Simulation summary

Within B3LYP, ScSiGeTaO8 (I-4m2) (+0.8% (001) biaxial strain) is found to have a calculated energy band gap of 5.71 eV.
Within HSE, Na2SrSe2 (P-3m1) (+1% (11-20) biaxial strain) is found to have a calculated energy band gap of 3.26 eV.
Within B1WC, Cd2Zn2STe3 (R3m) (keeping the Hg2Zn2STe3 lattice) is found to have a calculated energy band gap of 0.92 eV.
Within WC, ZrMoSi (I4/mmm) is found to have a calculated energy band gap of 0.00 eV.
Au2CdGeS4 (Pmn21) (-1.6% biaxial strain in the (100) plane) was studied in WC, where its calculated energy band gap equals 1.05 eV.
ordered Cd0.5Hg0.5S (R3m) (ε_biax = +1.5% in the (10-10) plane, all other strains zero) was studied in HSE, where its calculated energy band gap equals 1.00 eV.
SrRuTeO6 (P-31m) was studied in SCAN0 (remark: doubtful), where its calculated energy band gap equals 0.69 eV.
LiAl2IO6 (R3) was studied in HSE, where its calculated energy band gap equals 4.35 eV.
Zn2Sc2S2Se3 (P-3m1) (keeping the Zn2Al2S2Se3 lattice) was studied in r²SCANh, where its calculated energy band gap equals 1.15 eV.
Within HSE, LiZn2GaS4 (I-42m) (-0.8% biaxial strain in the (100) plane) is found to have a calculated energy band gap of 3.73 eV.
ordered Al0.5Ga0.5N (P3m1) (P3m1 ordered phase, 38% dissimilar pairs) was studied in r²SCAN+D3(BJ), where its calculated energy band gap equals 3.27 eV.
Within r²SCAN, PtO2 (Pa-3) (+2.4% biaxial strain in the (111) plane) is found to have a calculated energy band gap of 0.00 eV. When PtO2 (P-3m1) is measured, the band gap is 1.8 eV (nanostructure, quoted from Jin et al.).
Zn2WMoN4 (P-6m2) was studied in HSE, where its calculated energy band gap equals 0.93 eV.
Within DFT-LDA, NpSn3 (Pm-3m) (+1.5% (001) biaxial strain) is found to have a calculated energy band gap of 0.00 eV. When unstrained NpSn3 (Pm-3m) is measured, the band gap is 0 eV (a metal, no gap).
Within DFT-LDA, W2Ir3Ru3 (P-3m1) (keeping the Nb2Ir3Ru3 lattice) is found to have a calculated energy band gap of 0.00 eV.
Within DFT-LDA, BiNbO4 (Cmcm) (keeping the BiVO4 lattice) is found to have a calculated energy band gap of 2.12 eV. As measured, unstrained BiNbO4 (phase not stated) has a band gap of 2.6 eV.